At the r2SCAN meta-GGA level, Zn2ScAsO6 [C2/c, No. 15] shows a static permittivity of 14.7. At the r2SCAN meta-GGA level, YAgSeS [P21] shows a static permittivity of 17.1. At the r2SCAN and r2SCAN+rVV10 level, Mo3Te4Se2 [P-6m2, No. 187] shows a static permittivity of 15.0. At the r2SCAN meta-GGA level, SrCuAlSe3 [P21/m, No. 11] shows a static permittivity of 16.3. According to r2SCAN meta-GGA, ScP5 [P21/m, No. 11] has a static permittivity of 15.8. At the r2SCAN and r2SCAN+rVV10 level, SbAsP2 [Cm, No. 8] shows a static permittivity of 19.9. At the r2SCAN meta-GGA level, Zn2GeO4 [P4122, No. 91] shows a static permittivity of 11.0. Experiment gives Zn2GeO4 (R-3) a static permittivity of 7.02 (polycrystal, infrared dispersion analysis). According to r2SCAN and HSE06, LaCoN3 [P-1, No. 2] has a static permittivity of 21.6. According to r2SCAN+U and HSE06, FeIn(AsO4)2 [I-4m2, No. 119] has a static permittivity of 16.9. According to r2SCAN meta-GGA, Be2SnGeAs4 [I-4, No. 82] has a static permittivity of 12.8. At the r2SCAN+U and PBEsol+U level, MnSnO4 [Cmmm, No. 65] shows a static permittivity of 17.1. At the r2SCAN meta-GGA level, KGa3 [I-4m2, No. 119] shows a static permittivity of 29.8. At the r2SCAN and r2SCAN+rVV10 level, Ag2WSe4 [I-42m, No. 121] shows a static permittivity of 7.4. According to r2SCAN+U and HSE06, FeGeO3 clinopyroxene has a static permittivity of 8.8. At the r2SCAN meta-GGA level, PtAlTaO6 [P42nm, No. 102] shows a static permittivity of 16.1. According to PBEsol+U, La2MgIrO6 [R-3, No. 148] has a static permittivity of 24.2. According to r2SCAN meta-GGA, ordered Mg0.5Cd0.5S [I-42d, No. 122] has a static permittivity of 7.5. At the r2SCAN meta-GGA level, LuCuS2 [P3m1, No. 156] shows a static permittivity of 13.9. According to r2SCAN+U and HSE06, monoclinic CeTaO4 has a static permittivity of 37.8. According to r2SCAN+U and HSE06, Pb2Mn2CrO9 [P-1, No. 2] has a static permittivity of 24.2. According to r2SCAN and r2SCAN+rVV10, CdInPSe [R3m] has a static permittivity of 11.4. According to r2SCAN+U and HSE06, Mg2FeRuO6 [R3, No. 146] has a static permittivity of 19.7. At the r2SCAN meta-GGA level, FeSi2 [Cmce] shows a static permittivity of 39.2. In experiments on it, the static permittivity is 31 (β, direct measurement). At the r2SCAN+U and HSE06 level, Cs2KMn3F12 [C2/c, No. 15] shows a static permittivity of 6.9. According to r2SCAN and r2SCAN+rVV10, orthorhombic SiS2 has a static permittivity of 5.1. According to r2SCAN meta-GGA, Ga3VO7 [R3m, No. 160] has a static permittivity of 9.9. At the r2SCAN meta-GGA level, CsSbF6 [R-3] shows a static permittivity of 4.7. According to r2SCAN+U and HSE06, VOF2 [P1] has a static permittivity of 9.3. According to r2SCAN+U and HSE06, delta-Mn2GeO4 has a static permittivity of 14.9. According to r2SCAN+U and HSE06, Cs2VF6 [Cmcm] has a static permittivity of 7.0. According to r2SCAN meta-GGA, Ca3C3Se [P-6m2, No. 187] has a static permittivity of 15.6. At the r2SCAN meta-GGA level, stenonite (Sr2Al(CO3)F5) shows a static permittivity of 6.9.